Computed values

Compound, Symmetry, System, Method, Remark, Result, measured
Fe15Ni, "Pm-3m, No. 221", -, r2SCAN, -, lattice constant a 5.716 angstrom, -
ScAg3Zn2, "P6_3/mmc, No. 194", "Hf substituting for Sc, 1 of 6 replaced", r2SCAN, -, lattice constant a 4.501 angstrom; length of lattice vector c 11.74 angstrom; average distance from the dopant site to its 14 nearest neighbors 2.991 angstrom; relative variation of the volume per atom -0.146 %, -
Ge6Si5C3, Cm, "N substituting for C (next to 4 Ge), 1 in 6", r2SCAN, -, lattice constant a 25.60 angstrom; cell length b 3.637 angstrom; length of lattice vector c 5.117 angstrom; average distance from the dopant site to its 4 nearest neighbors 2.088 angstrom; relative variation of the volume per atom 0.332 %, -
AgGa7, "Fm-3m, No. 225", -, r2SCAN, -, lattice constant a 8.254 angstrom, -
CsRbTl2I4, "P2/m, No. 10", "Pb substituting for Tl (site 1 of 2), 1 of 8 replaced", HSE06, -, lattice constant a 9.279 angstrom; cell length b 5.181 angstrom; length of lattice vector c 8.922 angstrom; average distance from the dopant site to its 6 nearest neighbors 3.593 angstrom; relative variation of the volume per atom 0.087 %, -
EuCuOSe, "P4/nmm, No. 129", -, PBEsol, -, lattice constant a 3.925 angstrom; length of lattice vector c 8.720 angstrom, "a = 3.936, c = 8.716 Å"
Ir2ZnGa, "Fm-3m, No. 225", "Ge substituting for Ga, 1 of 8 replaced", r2SCAN, -, lattice constant a 6.017 angstrom; average distance from the dopant site to its 8 nearest neighbors 2.579 angstrom; relative variation of the volume per atom 0.013 %, -
Sc2S3, "Fddd, No. 70", "vanadium substituting for Sc (site 1 of 2), 1 of 16 replaced", HSE06, -, lattice constant a 7.405 angstrom; cell length b 10.40 angstrom; length of lattice vector c 21.97 angstrom; average distance from the dopant site to its 6 nearest neighbors 2.485 angstrom; relative variation of the volume per atom -0.880 %, -
Ti2Te, "I4/mmm, No. 139", "Zr substituting for Ti, 1 of 18 replaced", r2SCAN, -, lattice constant a 3.549 angstrom; length of lattice vector c 8.817 angstrom; average distance from the dopant site to its 10 nearest neighbors 2.949 angstrom; relative variation of the volume per atom 1.457 %, -
ordered GeS0.5Se0.5, "Pmc2_1, No. 26", -, rev-vdW-DF2, -, lattice constant a 3.786 angstrom; cell length b 4.352 angstrom; length of lattice vector c 10.78 angstrom; ρ 4.793 g/cc; ⟨dNN⟩ 2.487 angstrom; mean layer spacing 5.388 angstrom, -
cubic perovskite SrFeO3, Pm-3m, "Mn substituting for Fe, 1 in 8", r2SCAN, -, lattice constant a 3.827 angstrom; average distance from the dopant site to its 6 nearest neighbors 1.916 angstrom; relative variation of the volume per atom -0.067 %, -
ScPd5As, "P4/mmm, No. 123", -, r2SCAN, -, lattice constant a 4.006 angstrom; length of lattice vector c 6.986 angstrom, -
InSbTe4, C2/m, -, PBEsol, -, lattice constant a 13.33 angstrom; cell length b 4.323 angstrom; length of lattice vector c 7.511 angstrom; ρ 6.880 g/cc; ⟨dNN⟩ 3.015 angstrom; lattice parameter β (conventional cell) 123.6 degrees, -
Tl2Pd3Se4, "Fmmm, No. 69", "In substituting for Tl, 1 of 8 replaced", r2SCAN, -, lattice constant a 6.248 angstrom; cell length b 11.37 angstrom; length of lattice vector c 12.45 angstrom; average distance from the dopant site to its 15 nearest neighbors 3.614 angstrom; relative variation of the volume per atom -0.466 %, -
spinel MgV2O4, "Fd-3m, No. 227", "Re substituting for Mg, 1 of 4 replaced", r2SCAN, not the ground state, lattice constant a 8.452 angstrom; average distance from the dopant site to its 4 nearest neighbors 1.967 angstrom; relative variation of the volume per atom 1.938 %, -
CuAl2-type Ta2Ni, -, "Fe substituting for Ni, 1 of 8 replaced", r2SCAN, -, lattice constant a 6.172 angstrom; length of lattice vector c 4.876 angstrom; average distance from the dopant site to its 10 nearest neighbors 2.574 angstrom; relative variation of the volume per atom -0.085 %, -
NiB, "C2/c, No. 15", -, r2SCAN, -, lattice constant a 4.155 angstrom; cell length b 4.156 angstrom; length of lattice vector c 7.618 angstrom, -
Cd4SSe2Te, "Pma2, No. 28", -, HSE06, -, lattice constant a 8.751 angstrom; cell length b 8.754 angstrom; length of lattice vector c 6.168 angstrom, -
Fe4RhNi3, "Pmma, No. 51", -, r2SCAN, -, lattice constant a 8.383 angstrom; cell length b 5.186 angstrom; length of lattice vector c 4.349 angstrom, -
LaZn2GaGe, Cmme, "Al substituting for Ge, 1 in 6", r2SCAN, -, lattice constant a 6.057 angstrom; cell length b 6.098 angstrom; length of lattice vector c 10.57 angstrom; average distance from the dopant site to its 5 nearest neighbors 2.543 angstrom; relative variation of the volume per atom 0.213 %, -
ZrCo2Ni4, -, "(101) slab, with a thickness of about 11 Å, orientation given in the ordered crystal's own axes", PBEsol, -, lattice constant a 5.990 angstrom; cell length b 7.557 angstrom; ⟨dNN⟩ 2.361 angstrom; thickness between the outermost atoms 9.441 angstrom, -
chalcopyrite ZnSiAs2, -, -, HSE06, -, lattice constant a 5.624 angstrom; length of lattice vector c 10.92 angstrom; ρ 4.679 g/cc; ⟨dNN⟩ 2.387 angstrom; mean bond length at the Zn site for 4-fold coordination 2.464 angstrom, "a = 5.61, c = 10.88 Å, density = 4.7 g/cm³ (chalcopyrite)"
Ga3AlN2P2, Amm2, -, r2SCAN, -, lattice constant a 3.505 angstrom; cell length b 7.066 angstrom; length of lattice vector c 9.872 angstrom, -
NaLiBe2P2, "P-3m1, No. 164", "Ga substituting for Be, 1 of 8 replaced", r2SCAN, -, lattice constant a 3.681 angstrom; length of lattice vector c 8.129 angstrom; average distance from the dopant site to its 3 nearest neighbors 2.306 angstrom; relative variation of the volume per atom 2.493 %, -
In3NAsSb, "Imm2, No. 44", -, r2SCAN, -, lattice constant a 4.161 angstrom; cell length b 4.182 angstrom; length of lattice vector c 17.47 angstrom, -
Cd2B2O5, "P-1, No. 2", "Hg substituting for B (site 1 of 2), 1 of 8 replaced", HSE06, -, lattice constant a 3.491 angstrom; cell length b 6.586 angstrom; length of lattice vector c 10.08 angstrom; average distance from the dopant site to its 3 nearest neighbors 2.139 angstrom; relative variation of the volume per atom 5.737 %, -
Pb7S3Se4, Cm, "Cl substituting for S (site 2 of 3), 1 in 9", r2SCAN, -, lattice constant a 7.515 angstrom; cell length b 4.309 angstrom; length of lattice vector c 24.76 angstrom; average distance from the dopant site to its 6 nearest neighbors 3.171 angstrom; relative variation of the volume per atom 0.879 %, -
Al2SiTe, I-42d, -, HSE06, -, lattice constant a 5.946 angstrom; length of lattice vector c 11.90 angstrom; ρ 3.310 g/cc; ⟨dNN⟩ 2.507 angstrom; mean bond length at the Si site for 4-fold coordination 2.430 angstrom, -
Cd2GeAs4, Pnma, "Pb substituting for Cd, 1 in 8", r2SCAN, -, lattice constant a 7.218 angstrom; cell length b 7.481 angstrom; length of lattice vector c 13.06 angstrom; average distance from the dopant site to its 4 nearest neighbors 2.923 angstrom; relative variation of the volume per atom 1.452 %, -
Ti2Cr2CN3, "R-3m, No. 166", -, r2SCAN, -, lattice constant a 2.989 angstrom; length of lattice vector c 28.84 angstrom, -
wurtz-stannite Cu2CdSiS4, -, "Au substituting for Cd, 1 of 4 replaced", r2SCAN, -, lattice constant a 7.581 angstrom; cell length b 6.415 angstrom; length of lattice vector c 6.244 angstrom; average distance from the dopant site to its 4 nearest neighbors 2.506 angstrom; relative variation of the volume per atom -0.688 %, -
hexagonal GaTe, P63/mmc, "Fe substituting for Te, 1 in 16", r²SCAN+D3(BJ), -, lattice constant a 4.047 angstrom; length of lattice vector c 16.57 angstrom; average distance from the dopant site to its 3 nearest neighbors 2.564 angstrom; relative variation of the volume per atom -3.548 %, -